DFT results

Task: estimate the phonons at Γ and the response to a field (r2SCAN) result for Mg2Zn3SeS4 (space group #119).
Answer: ε_static as supplied to AMSET 7.8 and polar phonon effective energy ħω_eff 42 meV

Task: estimate the r2SCAN+rVV10 result for NaPOS2 (space group P21).
Answer: ΔHf -1.23 eV/atom

Q: What does HSE06 give for CaPoO3 (space group #161)?
A: The theoretical bandgap is 2.76 eV.

Q: What does r2SCAN give for Ti2ON (space group R-3m)?
A: The calculated density is 5.39 g/cm³, the E_hull (compound itself excluded from the hull) is 39 meV per atom, the energy of cohesion is 6.58 eV/atom and the DOS(EF) is 0.41 per eV per atom.

Task: estimate the r2SCAN+rVV10 result for SbAs3S6 (space group #2).
Answer: ΔHf -0.20 eV/atom

Task: estimate the r2SCAN+rVV10 result for KF2 (space group #12).
Answer: theoretical bandgap 1.60 eV

Task: estimate the r2SCAN result for antifluorite Mg2Ge.
Answer: calculated density 3.12 g/cm³, E_hull (compound itself excluded from the hull) -101 meV per atom and energy of cohesion 2.79 eV/atom
Experimentally, it has a density of 3.09 g/cm³ (cubic).

Task: estimate the r2SCAN result for AlB2-type UB2.
Answer: calculated density 12.90 g/cm³, E_hull (compound itself excluded from the hull) -128 meV per atom, energy of cohesion 6.55 eV/atom and DOS(EF) 0.66 per eV per atom
In the lab, it shows a density of 12.7 g/cm³ (298 K) and a cohesive energy of 430.3 kcal/mol, or 6.22 eV per atom (derived from the formation enthalpy).

Q: What does optB86b-vdW give for ScGeTe3 (space group R-3)?
A: The total magnetic moment per atom is 0.00 μB/atom.

Q: What does r2SCAN give for Pd2ZnSb (space group #225)?
A: The volume is 16.4 A^3/atom.

Q: What does HSE06 give for NaTaO2 (space group #194)?
A: The theoretical smallest direct gap is 2.38 eV.

Q: What does r2SCAN give for NaSnF3 (space group #186)?
A: The static relative permittivity is 5.1.

Task: estimate the PBEsol result for Lu2NiBeB8 (space group #38).
Answer: fully quasi-harmonic average linear thermal expansivity at 300 K using the PBEsol functional 7.9 ppm/K and PBEsol percentage of the other modes' thermal expansion cancelled at 300 K by phonons that stiffen on expansion 0.0 %

Q: What does r2SCAN+rVV10 give for SrHfN2 (space group P63/mmc)?
A: The total magnetic moment per atom is 0.00 μB/atom.

Task: estimate the HSE06 result for K2NaBP2 (space group #12).
Answer: electronic band gap at the HSE06 level 2.54 eV

Q: What does r2SCAN+rVV10 give for SnO2 (space group #12) (no spin)?
A: The volume is 13.9 A^3/atom.
As measured, SnO2 (P42/mnm) has a volume of 11.91 Å³/atom (diffraction).

Task: estimate the r2SCAN+rVV10 result for PdNb2Se6 (space group #12).
Answer: ΔHf -0.81 eV/atom

Task: estimate the r2SCAN+D4 result for NbOBr2 (space group P-1).
Answer: ΔHf -1.80 eV/atom

Q: What does r2SCAN+rVV10 give for NbS2Cl2 (space group #12) (remark: without LO-TO splitting)?
A: The highest optical phonon frequency at Γ is 599 1/cm.

Q: What does r2SCAN+U give for LiCoPO4 (space group Pnma)?
A: The total magnetic moment per atom is 0.00 μB/atom.
In the lab, it shows a saturation moment per atom of 0.5143 μB (olivine, orthorhombic, along b, pulsed-field magnetization).

Q: What does r2SCAN, from the optical spectrum give for SrCaHg2 (space group #225)?
A: The ħω_p (Drude) is 5.70 eV.

Task: estimate the r2SCAN result for CsAu(OH)2 (space group #1).
Answer: ΔHf -1.02 eV/atom

Q: What does r2SCAN give for LiZnGa (space group #194)?
A: The calculated density is 5.06 g/cm³, the E_hull (compound itself excluded from the hull) is 29 meV per atom, the energy of cohesion is 2.20 eV/atom and the DOS(EF) is 0.23 per eV per atom.

Task: estimate the a learned potential, harmonic, on a structure that the potential relaxed and DFT didn't result for Sr6In4Ge (space group #123).
Answer: lowest zone-center optical phonon frequency (MLIP, imaginary shown as negative) -22 1/cm, highest Γ-point phonon frequency without LO-TO splitting (machine-learning potential) 136 1/cm, lowest phonon frequency at cell-doubling wavevectors from a machine-learning potential (negative if imaginary) -37 1/cm, frequency of the most unstable phonon mode with a machine-learned interatomic potential (negative, or 0 if all modes are stable) -37 1/cm and phonon ω_max (MLIP) 143 1/cm

Task: estimate the r2SCAN result for YbZnGaH (space group P4/nmm).
Answer: total magnetic moment per atom 0.00 μB/atom

Q: What does Boltzmann equation in PET-MAD, on a structure that the potential relaxed and DFT didn't give for InGaO3 (space group #194) (temperature: 300)?
A: The ratio of coherences' conductivity κC to total lattice thermal conductivity at 300 K (Boltzmann equation, machine-learned force field) is 1 %, the four-phonon scattering fraction for heat-carrying phonons at 300 K (BTE, MLIP) is 4 % and the MLIP-BTE mean free path Λ50 at 50% thermal conductivity accumulation at 300 K is 87.1 nm.

Q: What does r2SCAN give for PdAu (space group #187)?
A: The volume is 16.2 A^3/atom.

Q: What does r2SCAN give for Cs5CuI4 (space group #83)?
A: The optical permittivity ε_opt is 3.64.

Task: estimate the a calculation of effective masses (r2SCAN on HSE06's structure, without spin-orbit coupling) result for rock-salt CaO.
Answer: hole effective mass in the lightest direction 1.42 m_0, mh* along the heaviest direction 1.42 m_0, splitting between the top two valence bands at the VBM 0.00 eV, minimum energy separation to the next conduction band for states near the CBM 4.39 eV and minimum VB1–VB2 splitting over states near the VBM 0.00 eV

Q: What does r2SCAN+rVV10 give for Cu2CdSiS4 (space group Pmn21)?
A: The volume is 18.9 A^3/atom.
Experimentally, it has a volume of 19.24 Å³/atom (diffraction).

Task: estimate the r2SCAN result for Th2Pb (space group P63/mmc).
Answer: calculated density 11.98 g/cm³, energy of cohesion 5.21 eV/atom and DOS(EF) 0.501 per eV per atom

Q: What does r2SCAN give for Ca2NiTiO6 (space group #12)?
A: The optical permittivity ε_opt is 9.55, the lowest optic-mode frequency ω_opt,min is 70 1/cm, the wavenumber of the highest vibrational mode at the Brillouin zone center with TO–LO splitting is 792 1/cm, the maximum refractive index n over all polarization directions is 3.14 and the maximum principal value of the titanium Born effective charge tensor is 8.86 e.